Simulation summary

| Compound | Symmetry | Case | measured | Method | Remark | Volume per atom [Å^3/atom] |
|---|---|---|---|---|---|---|
| Ba₂RuH₆ | #225 | - | - | optB88-vdW | - | 14.4 |
| RbTlS | P3m1 | - | - | r²SCAN | - | 34.5 |
| GaAl₃PAs₃ | #38 | under biaxial strain of +3% in the (001) plane | - | PET-OMat-S (machine-learned potential) | - | 23.6 |
| Ca3PBr3 | Pm-3m | - | - | PET-MAD-S 1.6 (machine-learned potential) | - | 28.9 |
| Ni₉Cu₂Ag | #12 | - | - | MACE-MPA-0 (machine-learned potential) | - | 11.7 |
| Cd₃S₂Te | #156 | - | - | Stillinger-Weber (force field) | - | 27.6 |
| CeScSi | #139 | under biaxial strain of -3% in the (001) plane | unstrained CeScSi (I4/mmm): volume = 24.26 Å³/atom (diffraction) | SevenNet-0 (machine-learned potential) | - | 23.0 |
| SrNiRuSiGe | C2221 | - | - | r²SCAN | - | 18.0 |
| VPd₂ | #71 | -0.8% [001] uniaxial strain | unstrained VPd2 (Immm): volume = 14.18 Å³/atom (diffraction) | r²SCAN | - | 14.1 |
| In₂SnF₄ | #139 | - | - | r²SCAN+rVV10 | - | 18.0 |
| MoAu₆Al | #123 | - | - | r²SCAN | not the ground state | 17.3 |
| Ti₂GeN | #166 | - | - | vdW-DF3-opt2 | - | 12.8 |